Simulation summary

Task: estimate the WC result for WAs (space group I41md) (remark: doubtful: it includes the strain energy of another functional's geometry).
Answer: ΔEf 0.1 eV per atom

Task: estimate the r²SCAN result for Pb2Zn2SSe3 (space group Pm).
Answer: computed minimum direct band gap 1.490 eV

Q: What does AM05 give for MgZn3Bi2S (space group P4/mmm)?
A: The N(E) within ~0.2 eV of EF is 0.386 states/eV per atom.

Task: estimate the GGA-PBEsol result for Sr3ZrHfTiO9 (space group Amm2) (external pressure of 10 GPa).
Answer: electron band mass 0.56 m_0

Task: estimate the RPBE result for AsNbSe4 (space group Cmmm) (on the lattice of SbNbSe4).
Answer: D(EF) 0.281 states/eV per atom

Q: What does rev-vdW-DF2 give for AlB2N3 (space group Amm2)?
A: The ΔEf is -1.0 eV per atom.

Task: estimate the LAK result for KLaTi2O6 (space group Amm2) (remark: doubtful: it includes the strain energy of another functional's geometry).
Answer: ΔEf -3.4 eV per atom

Q: What does r2SCAN+rVV10 give for Ga5AlP5As (space group Cm) (external pressure of 1.5 GPa)?
A: The harmonic average of the effective mass of holes over crystal directions is 0.255 m_0.

Q: What does GGA-PBEsol give for Ca2HfSnO6 (space group Amm2)?
A: The electron band mass is 0.38 m_0.

Task: estimate the PW91 result for a sheet of GaS (-1.6% uniaxial strain along the shortest lattice vector).
Answer: electron affinity χ 4.0 eV

Task: estimate the GGA-PBEsol result for YAgOSe (space group I4_1md).
Answer: volume per atom 19 Å^3/atom

Task: estimate the GGA-PBE result for TaNb2CN2 (space group C2) (remark: doubtful: it includes the strain energy of another functional's geometry).
Answer: ΔEf -0.9 eV per atom

Task: estimate the LDA result for antifluorite Mg2Sn (space group Fm-3m) (remark: doubtful).
Answer: N(E) within ~0.2 eV of EF 0.073 states/eV per atom

Q: What does GGA-PBE give for Au (space group Im-3m) (remark: doubtful)?
A: The N(E) within ~0.2 eV of EF is 0.284 states/eV per atom.

Q: What does PET-OMAD-S (machine-learned potential) give for wurtzite BN (-0.75% (0001) biaxial strain)?
A: The lowest zone-center optical phonon frequency (negative if imaginary) is 447.9 cm-1.

Q: What does PET-OMat-S (machine-learned potential) give for CdZnW2O8 (space group P2) (uniaxial [010] strain of -1.5%)?
A: The volume per atom is 12 Å^3/atom.

Task: estimate the MACE-MPA-0 (machine-learned potential) result for sulvanite Cu3NbS4 (space group P-43m) (uniaxial [001] strain of -1%) (remark: without LO-TO splitting).
Answer: highest optical phonon frequency at Γ 409 cm-1
In experiments on unstrained Cu3NbS4 (P-43m), the highest zone-centre phonon is 440 cm⁻¹ (infrared reflectivity).

Task: estimate the r²SCAN result for CoCu3 (space group Fm-3m).
Answer: ΔEf 0.2 eV per atom

Task: estimate the MACE-MPA-0 (machine-learned potential) result for PbSiGe2 (space group P-4m2).
Answer: lowest zone-center optical phonon frequency (negative if imaginary) 22.76 cm-1

Q: What does HSE06 give for Mg4VN4 (space group P-43m) (+2.4% biaxial strain in the (001) plane)?
A: The magnetic moment is 0.1 μ_B/atom.

Q: What does HSE03 give for NbO2 (space group I4_1/a) (+1.5% (001) biaxial strain)?
A: The computed electronic band gap is 0.8 eV.
In experiments on NbO2 (distorted rutile, body-centred tetragonal, I41/a), the band gap is 0.85 eV (film, optical absorption).

Q: What does r²SCAN give for Hf2WTiO8 (space group Pm) (-0.8% (001) biaxial strain)?
A: The magnetic moment is 0.1 μ_B/atom.

Task: estimate the GGA-PBE result for KInTe2 (space group I4/mcm).
Answer: computed electronic band gap 0.9 eV

Task: estimate the GGA-PBEsol result for Sr2ZrNbO6 (space group P4/mmm) (external pressure of 3 GPa).
Answer: lattice constant a 4.051 Å, cell parameter along the c axis 8.119 Å, crystal density 5.674 g/cm^3, mean NN distance 2.181 Å, shortest Zr–neighbor distance in the first coordination shell 2.026 Å and distance from zirconium to the furthest atom in its first coordination sphere 2.071 Å

Q: What does GGA-PBEsol give for Ba2TiRuO6 (space group Fm-3m)?
A: The lattice constant a is 7.937 Å, the crystal density is 6.903 g/cm^3 and the mean NN distance is 2.143 Å.

Q: What does MACE-MPA-0 (machine-learned potential) give for TiSiO4 (space group F-43m) (in the SnSiO4 lattice)?
A: The bulk modulus is 69 GPa.

Task: estimate the GGA-PBE result for SrPbTiSnO6 (space group P4/nmm).
Answer: ΔEf -2.2 eV per atom

Q: What does GGA-PBE give for InAlN2 (space group Pmn2_1) (external pressure of 4.5 GPa)?
A: The distance from indium to the furthest atom in its first coordination sphere is 2.175 Å and the change in cell volume is -2.772 %.

Q: What does PBE+U give for Sr2ZrTiO6 (space group P4/mcc)?
A: The electron band mass is 0.77 m_0.

Task: estimate the LAK result for Ti2NbTa2C5 (space group Imm2).
Answer: volume per atom 11 Å^3/atom

Task: estimate the GGA-PBEsol result for LiCuPO4 (space group R-3) (remark: not the ground state).
Answer: magnetic moment 0.0 μ_B/atom

Q: What does GGA-PBEsol give for Cr4ZrMo3N8 (space group Cm) (uniaxial [010] strain of -1.2%)?
A: The distance from zirconium to the furthest atom in its first coordination sphere is 2.279 Å and the strain averaged over the two transverse directions is 0.299 %.